Simulation summary

We ran PBE+D3(BJ) on AlHO2 (space group Cmc21) (+0.8% biaxial strain in the (010) plane) and found that its conduction-band effective mass is 0.42 mₑ.
When GePbSSe (space group Pmc21) (-1% biaxial strain in the (010) plane) is calculated with GW (G0W0 from PBE) (remark: doubtful), the calculated E_gap is 0.9 eV.
We ran PBE on ZrPtGe (space group F-43m) and found that its stiffness matrix element C44 is 74.17 GPa, its polycrystalline Poisson's ratio ν (Hill average) is 0.315, its longitudinal sound speed in the polycrystalline material is 4.780 km/s, its polycrystalline shear wave velocity is 2.486 km/s and its θD from the mean sound velocity is 305.1 K.
We ran PBEsol on La5N4Sb (space group C2/m) (-1% biaxial strain in the (010) plane) and found that its calculated E_gap is 0.0 eV.
When behierite (BO4Ta) is calculated with PBE0@PBE, the calculated minimum vertical band gap is 6.375 eV.
We ran PBE on Ba2LiO6Os (space group Fm-3m) (+0.75% biaxial strain in the (111) plane) and found that its net magnetization is 0.1 μB/atom.
We ran r²SCAN on beta-tin Si (space group I41/amd) (+2.4% uniaxial strain along [110]) (remark: without LO-TO splitting) and found that its top zone-centre optical mode is 304 cm⁻¹. In experiments on unstrained Si (diamond, Fd-3m), the highest zone-centre phonon is 521 cm⁻¹ (Raman scattering).
We ran r²SCAN on ordered PbS0.5Te0.5 (space group C2/m) (+3% uniaxial strain along [001]) and found that its conduction-band effective mass is 0.15 mₑ.
When w-BN (space group P63mc) (-0.75% biaxial strain in the (0001) plane) is calculated with PBE+D3(BJ), the strain energy per atom is 2.533 meV per atom and the mean in-plane normal stress in the tension-positive convention is -8.405 GPa.
We ran LDA on orthorhombic TiNiSi (space group Pnma) (+3% biaxial strain in the (100) plane) and found that its mean density of states in a window of roughly ±0.4 eV centred on EF is 0.632 states/eV per atom.
When CdGe2I6 (space group P-3m1) (+1% biaxial strain in the (0001) plane) is calculated with GLLB-SC, the calculated minimum vertical band gap is 3.136 eV.
We ran PBEsol on O5TaV (space group P21/m) (-1.5% biaxial strain in the (010) plane) and found that its volume per atom is 13 A^3/atom. In the lab, unstrained O5TaV (Pnma) shows a volume of 16.19 Å³/atom (diffraction).
When SiSn (space group P-3m1) is calculated with PBE (remark: doubtful), the mean density of states in a window of roughly ±0.2 eV centred on EF is 0.291 states/eV per atom.
When Cd4Hg2S3Se3 (space group P3m1) is calculated with Stillinger-Weber (force field), the frequency of the lowest Γ-point optical mode (negative values denote imaginary frequencies) is 30.82 cm⁻¹.
We ran PBE on HfZrO4 (space group P-4m2) (+1.6% biaxial strain in the (001) plane, other dimensions held) (remark: without LO-TO splitting) and found that its top zone-centre optical mode is 609 cm⁻¹.
When ZrSnS4 (space group Cmmm) is calculated with r²SCAN (remark: doubtful: it includes the strain energy of another functional's geometry), the formation enthalpy is -1.0 eV atom⁻¹.